crystal; symmetry; lab value; theory; mean atomic volume [A^3/atom]
KWF7; Fmm2; -; r²SCAN; 19.9
B2 TmMg; Pm-3m; volume 26.24 Å³/atom (diffraction); PBE; 26.4
Pt8Pb; I4/mmm; -; PBE; 16.5
calcium acetylide (CaC2); Immm; CaC2 (P-1): volume 16.32 Å³/atom (diffraction); r²SCAN; 16.8
HgFeF6; P-1; -; r²SCAN; 14.0
HfNiB4; Cmmm; -; r²SCAN; 8.7
K3TaSnAs4; P21; -; r²SCAN; 33.3
AcO(N3); I4/mmm; -; r2SCANh; 16.2
AgFeOF2; F222; -; r2SCAN+U; 13.6
tetragonal RbCrF3 perovskite; -; -; r2SCAN+U+rVV10; 15.0
bismuth tantalate (BiTaO4); Cmc21; BiTaO4 (Pnna): volume 13.72 Å³/atom (diffraction); r²SCAN; 13.9
RaSr2I6; P-31m; -; r2SCAN+rVV10; 49.9
Tm2Te4O11; C2/c; volume 14.14 Å³/atom (diffraction); r2SCAN+rVV10; 13.8
Li2Ag2Cr5O10; P-3m1; -; r2SCAN+U; 10.5
KBaSb; P63/mmc; -; vdW-DF3-opt2; 37.7
NaTl3Cl4; Pm-3m; -; r2SCAN+rVV10; 30.6